[PBEsol] Ca₂Rh₃Co (R3̄m): elastic constant C13 = 87.69 GPa, elastic constant C33 = 210.0 GPa, elastic constant C44 = 38.70 GPa, largest spin moment on one atom = 1.359 μB, Poisson's ratio (Hill average) = 0.328, longitudinal speed of sound in a polycrystal = 5.139 km/s
[MS0] AgZnPO4 (I-4): formation energy = -1.72 eV/atom
[PBEsol] Sc₃GaAlN₅ (I4mm): volume = 10.4 Å³/atom
[r2SCAN+D4] zinc-blende ZnS (F-43m), +2% uniaxial strain along [001], other dimensions held: lowest optical phonon at the zone centre (negative if imaginary) = 268.1 cm⁻¹, mean electronic relative permittivity = 5.433, long-wavelength refractive index (mean over directions) = 2.331, birefringence (extraordinary less ordinary index) = 0.016 [experiment: unstrained ZnS (F-43m): electronic permittivity = 5.13; unstrained ZnS (sphalerite, F-43m): refractive index = 2.368 (visible); unstrained ZnS (wurtzite, P63mc): size of the birefringence = 0.02]
[LDA] ScInNb2O8 (P2): energy of mixing from InNbO4 and ScNbO4 in the P2/c structure = 4.829 meV/atom
[PBEsol] La₅ScO₉ (Cm) (remark: doubtful: the cell and its end members may not have kept one structure): energy of mixing from Sc2O3 and La2O3 in the C2/m structure = 35.72 meV/atom
[HSE12s] Pd₂PtIn₃ (P3̄m1): lowest optical phonon at the zone centre (negative if imaginary) = 50.04 cm⁻¹
[SCAN] Bi₃Sb₂Se (P3̄m1), at the lattice parameters of Bi₃Sb₂Te: density of states within about 0.2 eV of the Fermi level = 0.624 states/eV per atom
[Stillinger-Weber (force field)] ordered Hg₀.₅Zn₀.₅Se (I4̄2d): volume = 25.3 Å³/atom
[PBEsol] Cs₂Na₂SIBr (I4mm): elastic constant C33 = 15.64 GPa, elastic constant C44 = 2.76 GPa, Poisson's ratio (Hill average) = 0.264, longitudinal speed of sound in a polycrystal = 2.417 km/s, transverse speed of sound in a polycrystal = 1.369 km/s, elastic Debye temperature = 134.1 K
[r2SCANh] BiRhI₆ (C2), -2.25% strain along the [100] axis, no transverse cell relaxation: calculated smallest direct gap = 2.009 eV
[HSE06] Rh₂ZnIn (P4/mmm): calculated band gap = 0.00 eV
[AM05] MgAu₂ZnSn (P3m1) (remark: doubtful): density of states within about 0.2 eV of the Fermi level = 0.265 states/eV per atom
[HSE06] ScRhFeCd (F4̄3m): density of states within about 0.2 eV of the Fermi level = 0.897 states/eV per atom, spin polarisation near the Fermi level = -53.56 %, largest spin moment on one atom = 3.244 μB
[r2SCAN] In₂GaP₂Sb (I4̄m2), P = 1 GPa: change in volume = -1.531 %
[r2SCAN] Pt2AuCu2 (C2/m): mean distance from Pt to its 12 nearest neighbours = 2.731 Å
[PBEsol] Ag2GeSTe2 (Cmc21) (remark: without LO-TO splitting): highest zone-center phonon = 306 cm-1
[PBEsol] Na3LiBe2S4 (Cm) (remark: doubtful): hole mass (harmonic mean over directions) = 2.037 m_e
[SevenNet-0 (machine-learned potential)] NaScBi₂O₆ (R3): formation energy = -1.79 eV/atom
[r2SCAN+rVV10] α-TiPd: volume = 15.3 Å³/atom [experiment: TiPd (Pm-3m): volume = 16.08 Å³/atom (diffraction)]
[r2SCAN] AgZnSH (R3̄m), at the lattice parameters of NaZnSH: calculated band gap = 2.15 eV
[LAK] ScNi2Al (P63/mmc): volume = 14.9 Å³/atom
[vdW-DF3-opt2] InGaAl2Sb4 (P-4m2): calculated band gap = 0.30 eV
[PBEsol] Lu3NbN4 (Cmmm): formation energy = -1.77 eV/atom